formula & space group & case & functional & remark & result & experimental value \\
\hline
orthorhombic HfSnTe4 & Cmc21 & - & r²SCAN+rVV10 with independent particles and r²SCAN+rVV10's gap, where absorption reaches 1 per μm & by direct transitions alone, 0.49 eV above the indirect gap & photon energy at which the absorption coefficient reaches 1 μm⁻¹ 0.84 eV & - \\
KSbI$_4$ & C2/m, no. 12 & - & HSE06+D3 & - & calculated E$_g$ 2.0 eV & - \\
RhReLi$_4$Si$_2$ & R3m, no. 160 & - & r²SCAN & - & maximum phonon frequency ω$_{max}$ at the Gamma point (no NAC) 477 cm⁻¹; lowest optical phonon frequency 124 cm⁻¹; root mean square phonon frequency ω$_{rms}$ 328 cm⁻¹ & - \\
NaFeSe2 & C2/c & - & r²SCAN+rVV10 & - & V/N 24 Å³/atom & - \\
ZnBiSeBr$_3$ & P3m1, no. 156 & - & r²SCAN+rVV10 & - & calculated minimum vertical gap between the valence and conduction bands 2.20 eV & - \\
Sr3TiNb2O10 & Cmcm & - & r²SCAN & - & magnetic moment per atom 0.0 μB per atom & - \\
Be$_2$RbF$_5$ & P321, no. 150 & - & r²SCAN+rVV10 & - & magnetic moment per atom 0.0 μB per atom & - \\
rhombohedral AlF$_3$ & - & - & r²SCAN+rVV10 & - & total (electronic + ionic) dielectric constant 5 & static permittivity 6 \\
Sr2Mg7P & P-3 & - & r²SCAN & - & magnetic moment per atom 0.0 μB per atom & - \\
LiH$_2$PO$_4$ & Pna2$_1$, no. 33 & - & r²SCAN, for one domain at 0 K & - & abs(d$_{33}$) 3.7 pC/N & - \\
BeNaAs & P6$_3$/mmc, no. 194 & - & r²SCAN & - & V/N 19 Å³/atom & volume 18.85 Å³/atom (diffraction) \\
LaPdCuSi2 & I-4m2 & - & phonons alone in PBEsol, at 300 K & - & electron λ$_{mfp}$(300 K) 9.8 nm & - \\
triclinic ordered PdI0.5Cl1.5 & #1 & temperature: 300, bands: hse06, doping: 19 & Boltzmann transport at a constant relaxation time (r²SCAN's bands fitted to HSE06's, with spin-orbit coupling) & - & p-type Seebeck coefficient S (10¹⁹ cm⁻³, 300 K, CRTA) 365 uV/K; hole inertial (conductivity) effective mass at 300 K for p = 10¹⁹ cm⁻³ 1.33 m_e; p-type complexity factor N$_v$*K* at 300 K and p = 10¹⁹ cm⁻³ 1.5; power factor S²σ at optimal hole doping at 300 K for a relaxation time of 10 fs 7.0 μW/(cm K²); doping-optimized p-type power factor along the most favorable axis at 300 K for a 10 fs scattering time 14.6 μW/(cm K²); thermoelectric power factor (PF) anisotropy ratio, best/worst axis, with hole doping optimised for the best axis (T = 300 K) 10.7 & - \\
zinc blende GaP & F-43m, no. 216 & - & at 0 K, r²SCAN & - & largest linear electro-optic coefficient at constant strain 1.63 pm/V; best-direction ratio of clamped n³r to the dielectric constant along the field 4.09 pm/V; largest n³r at constant strain 46.6 pm/V & - \\
AuTeI & P2$_1$/c, no. 14 & - & r²SCAN+rVV10 & - & calculated E$_g$ 0.7 eV & optical gap 0.9 eV (approximate value, spectral reflectance) \\
Li$_7$F & R-3m, no. 166 & wavelength: 633, thickness: 10 & r²SCAN+rVV10, from the optical spectrum & - & Drude plasma frequency 5.44 eV & - \\